DFT results

compound & symmetry & case & method & remark & mean atomic volume [Å3/atom] & experiment \\
\hline
As2Mn2Sr & I4/mmm & 0.5 GPa & r2SCAN & - & 21.6 & - \\
Ga2Se3TeTl2 & R3m & - & LDA+SOC & - & 27.2 & - \\
sinoite (disilicon dinitride oxide) & - & (100) in-plane biaxial strain of -1.6% & r2SCAN+D3(BJ)-ATM & - & 11.5 & unstrained Si2N2O (Cmc21): volume = 11.76 Å³/atom (diffraction) \\
H6K2Pd & Fm-3m & - & MACE-MPA-0 (machine-learned potential) & - & 15.4 & - \\
Ga2VZn & P4/mmm & - & PBEsol & - & 13.9 & - \\
CuC2NH2Br & P-1 & - & rVV10 & - & 13.6 & volume = 13.89 Å³/atom (120 K, diffraction) \\
CaSr2Te3 & P-3m1 & - & r2SCAN & - & 36.0 & - \\
rutile tin(IV) oxide & - & uniaxial strain ∥ [110]: -0.8% & r2SCAN & - & 12.0 & unstrained SnO2 (P42/mnm): volume = 11.92 Å³/atom (diffraction) \\
Ba2O6TiZr & Fm-3m & uniaxial strain ∥ [111]: -0.75% & PBEsol & - & 13.4 & - \\
AlSiSrZn2 & Imm2 & - & HSEsol & - & 19.3 & - \\
Pb7Se2Te5 & C2/m & - & MACE-MPA-0 (machine-learned potential) & - & 33.9 & - \\
Al2B2GaInSb6 & Cm & - & HSE06 & - & 26.3 & - \\
Ga5PAsSb3 & Imm2 & - & PET-OMAD-S (machine-learned potential) & - & 25.5 & - \\
Al2CaO6Sn & R3 & - & r2SCAN & - & 10.3 & - \\
Cd2Zn3Te5 & I-4m2 & - & r2SCAN+SOC & - & 31.2 & - \\
C2HfMo & P63/mmc & - & HSE06 & - & 11.0 & - \\
Ag2BaSe4Si & I-42m & - & MS1 & - & 26.7 & - \\
Ru2SiW & P4/mmm & - & PET-OMAD-S (machine-learned potential) & - & 13.4 & - \\
NiRu5 & P-6m2 & uniaxial strain ∥ [1-100]: +3.6% & mBEEF & - & 13.1 & - \\
Ba2O6TaTl & Fm-3m & uniaxial strain ∥ [001]: -0.8% & PET-OMat-S (machine-learned potential) & - & 15.4 & - \\
tetradymite-type Sb2SeTe2 & - & - & optB88-vdW & - & 31.9 & volume = 30.32 Å³/atom (302 K, diffraction) \\
Al4NSb3 & I-42m & uniaxial strain ∥ [110]: +4.5% & HSE03+SOC & - & 23.2 & - \\
Au2CrO2 & P-3m1 & +1% biaxial strain in the (0001) plane & MS-PBEl & - & 13.3 & - \\
aluminium monotelluride & R-3m & relaxed from C2/m & r2SCAN+D3(BJ) & - & 31.3 & - \\
B7N4P3 & I-4m2 & - & PET-OMat-S (machine-learned potential) & - & 8.2 & - \\
Ag2HgS2SnTe2 & Fmm2 & - & LDA & - & 27.5 & - \\
Au5Ru & Cmmm & - & PBEsol & - & 16.4 & - \\
Ir2MnTa & I-4m2 & - & PET-OMat-S (machine-learned potential) & not the ground state & 14.9 & - \\
MgMoSe4 & C2/c & -1.5% biaxial strain in the (010) plane & r2SCAN+rVV10 & - & 24.2 & - \\
FeNb5 & P4/mmm & (001) in-plane biaxial strain of +1.6% & HSE06 & - & 17.3 & - \\
HfTiMoPd & F-43m & - & r2SCAN & - & 16.6 & - \\
Cd2PAt & I-42d & - & r2SCAN & - & 33.3 & - \\